formula & space group & case & experiment & theory & remark & result \\
\hline
rutile-type zinc(II) fluoride & - & at the r²SCAN equilibrium geometry & formation enthalpy = -764.4 kJ/mol (298 K, fluorine bomb calorimetry) & RPA & - & ΔE_f -2.57 eV/atom \\
tetragonal diiron arsenide (Fe₂As) & #129 & - & - & vdW-DF3-opt2 & in its own antiferromagnetic order & net spin moment 0.00 μB per atom \\
hexagonal holmium manganite & #185 & - & ordered moment = 3.1 μB (for Mn, roughly, at 2 K, by neutron diffraction, on a powder) & r²SCAN0 & 4f moments left out & Mn spin moment 3.28 μB \\
orthorhombic CeNiC₂ & #38 & - & ordered moment = 0.25 μB (orthorhombic CeNiC2 type, for Ce, neutron diffraction) & BEEF-vdW & - & Ce spin moment 0.78 μB \\